DFT results

A15 Ti₃Ir / HSE06 / volume: 15.6 Å3/atom [lab value: volume = 15.64 Å³/atom (diffraction)]
tetragonal LaAu₂Ge₂ (I4/mmm) / PBEsol / formation energy from the elements: -0.65 eV/atom